Calculated properties

According to PBEsol+SOC, Zn₂CrAl₃O₈ [R3̄m, #166] has a highest spin moment of any atom of 2.803 Bohr magnetons and a largest orbital moment magnitude on any atom of 0.027 Bohr magnetons. According to rVV10, CSe₂ [Cmce, #64] (at 3 GPa) has a cell volume per atom of 23 Å3/atom. According to DFT (PBEsol), Ce₂AgAuGe₂ [P3m1, #156] has a cell volume per atom of 22 Å3/atom. At the SevenNet-0 (machine-learned potential) level, Sn₅Si₈C [R3m, #160] (remark: doubtful: it relaxed to a cell whose proportions differ from the given one's by over 8%) shows a formation energy of 0.3 eV atom⁻¹. At the DFT (r2SCAN) level, Cs₂GeClBr₃ [Immm, #71] (-1% biaxial strain in the (001) plane) shows a calculated energy band gap of 1.4 eV. According to PET-OMat-S (machine-learned potential), TiTaMo4 [Cmmm] (remark: without LO-TO splitting) has a maximum zone-center phonon frequency (no LO-TO splitting) of 261 cm⁻¹. According to MACE-MPA-0 (machine-learned potential), wurtz-stannite Cu₂ZnSiS₄ has a cell volume per atom of 18 Å3/atom. Experimentally, it has a volume of 18.26 Å³/atom (296 K, diffraction). At the DFT (r2SCAN) level, TaNi₂B₄ [Immm, #71] (at 1.5 GPa) shows a lattice parameter along the a axis of 3.023 Å, a cell parameter along the b axis of 3.175 Å, a unit-cell edge length c of 12.44 Å, a ρ of 9.501 g/cm3, a mean NN distance of 1.934 Å and a minimum first-shell distance around B of 1.760 Å. According to DFT (r2SCAN), BeZn₅S₄Te₂ [P3m1, #156] has a cell volume per atom of 21 Å3/atom. According to DFT (r2SCAN), Y₄Zn₂Al [R3̄m, #166] has a ρ of 4.850 g/cm3, a mean NN distance of 3.024 Å, a lattice parameter along the a axis of 5.005 Å, a unit-cell edge length c of 24.31 Å and a mean radius of the first coordination shell around the yttrium site of 3.208 Å. According to DFT (r2SCAN), HfZrNi₂Au [Cmmm, #65] (+1% biaxial strain in the (001) plane) has an energy relative to the unstrained structure of 2.331 meV/atom and an average of the two in-plane principal stresses (tension taken as positive) of 2.346 GPa. According to DFT (r2SCAN), ZnAl₂SnO₆ [R3, #146] (R3 order with 46% unlike pairs) has a cell volume per atom of 10 Å3/atom.